First-principles data

Within PBE+D3(BJ), Al3GaAs3Sb [#8] is found to have an effective mass of electrons of 0.28 m₀.
AlGaSc2O6 [#187] (-2.25% [1-100] uniaxial strain, lateral dimensions fixed) was studied in SCAN, where its directional harmonic mean hole mass ⟨1/mh*⟩⁻¹ equals 1.194 m₀.
Within DFT-PBEsol, WPb2 [P6222] is found to have an average volume per atom of 22 Å³ per atom.
MoTa5C6 [#12] (pressure: 10 GPa) was studied in DFT-PBEsol, where its average volume per atom equals 11 Å³ per atom.
Within rSCAN, a sheet of InCl3 is found to have a computed minimum vertical band gap of 4.570 eV.
Within DFT-PBEsol, CuIr [#187] ((0001)-plane biaxial strain: +2.25%) is found to have a unit-cell edge length a of 2.714 Å, a lattice parameter c of 4.199 Å, a crystallographic density Dx of 15.86 g/cc, an average nearest-neighbor distance of 2.619 Å, a shortest Cu–neighbor distance in the first coordination shell of 2.619 Å and a distance from copper to the furthest atom in its first coordination sphere of 2.714 Å.
In experiments on unstrained ZrOS (P213), the volume is 15.40 Å³/atom (diffraction). Within MACE-MPA-0 (machine-learned potential), tetragonal ZrOS [#129] ((110)-plane biaxial strain: -1.2%) is found to have an average volume per atom of 14 Å³ per atom.
Within DFT-PBEsol, Ti3Mo3C2P4 [P-3m1] (remark: without LO-TO splitting) is found to have a highest phonon wavenumber at q = 0 (without LO–TO splitting) of 571 cm⁻¹.
A 2D form of CdMgCl4 was studied in PET-OMAD-S+D3(BJ) (machine-learned potential), where its softest optical mode frequency at q = 0 (negative if unstable) equals 68.22 cm⁻¹.
Within r2SCAN+D3(BJ), PtHfSe4 [#10] is found to have a shortest Hf–neighbor distance in the first coordination shell of 2.655 Å and a distance from hafnium to the furthest atom in its first coordination sphere of 2.666 Å.
Ni4SiGe3 [Pm] (-2.4% biaxial strain in the (100) plane) was studied in DFT-r2SCAN, where its mean density of states in a window of roughly ±0.2 eV centred on EF equals 0.257 states/eV per atom and its mean in-plane normal stress in the tension-positive convention equals -5.052 GPa.
Ni2PI [#156] was studied in DFT-PBE (remark: doubtful: it includes the strain energy of another functional's geometry), where its formation energy from the elements equals 0.0 eV/atom.
Nb2HfN3 [#10] was studied in WC, where its mean density of states in a window of roughly ±0.4 eV centred on EF equals 0.404 states/eV per atom.
Within vdW-DF-C09, C15 ScAl2 [Fd-3m] is found to have a mean density of states in a window of roughly ±0.2 eV centred on EF of 0.609 states/eV per atom.
sulphotsumoite (Bi3Te2S) was studied in PET-MAD-S 1.6+D3(BJ) (machine-learned potential), where its softest optical mode frequency at q = 0 (negative if unstable) equals 15.73 cm⁻¹.
Within r2SCAN+D3(BJ), moncheite (PtTe2) (uniaxial [0001] strain of +1%) is found to have a mean lateral strain ε_lat of -0.140 %.
Within WC, RuMoSiGe [#25] is found to have a mean density of states in a window of roughly ±0.4 eV centred on EF of 0.687 states/eV per atom.
Measurements on unstrained TiPbO3 (tetragonal perovskite, P4mm) find a = 3.899, c = 4.153 Å (298 K). tetragonal TiPbO3 [#99] ((001)-plane biaxial strain: +3%) was studied in DFT-PBEsol, where its unit-cell edge length a equals 3.991 Å, its average nearest-neighbor distance equals 2.028 Å, its shortest Pb–neighbor distance in the first coordination shell equals 2.540 Å and its distance from lead to the furthest atom in its first coordination sphere equals 2.847 Å.
Hf2ZrGeO8 [Amm2] was studied in DFT-PBE, where its formation energy from the elements equals -2.9 eV/atom.
Hf2ZrNbS8 [P-4m2] was studied in DFT-PBEsol, where its crystallographic density Dx equals 5.713 g/cc, its average nearest-neighbor distance equals 2.506 Å, its unit-cell edge length a equals 4.313 Å and its lattice parameter c equals 12.46 Å.
In experiments on CdMgC2O6 (R-3), a = 4.777, c = 15.641 Å (dolomite type). dolomite-type CdMgC2O6 was studied in DFT-PBE, where its unit-cell edge length a equals 4.846 Å, its lattice parameter c equals 15.85 Å, its crystallographic density Dx equals 3.967 g/cc, its average nearest-neighbor distance equals 1.485 Å, its shortest C–neighbor distance in the first coordination shell equals 1.298 Å and its distance from carbon to the furthest atom in its first coordination sphere equals 1.298 Å.
Within DFT-r2SCAN, Nb2AlLiO6 [#25] is found to have a distance from lithium to the furthest atom in its first coordination sphere of 2.261 Å.
Within DFT-PBE, LaY2LuO6 [Cm] is found to have a formation energy from the elements of -3.5 eV/atom.
Within DFT-r2SCAN, V2Pb3O7 [#139] is found to have a crystallographic density Dx of 9.117 g/cc, an average nearest-neighbor distance of 2.104 Å, a unit-cell edge length a of 3.828 Å, a lattice parameter c of 20.77 Å and a V-site bond length averaged over the 6 nearest neighbours of 1.930 Å.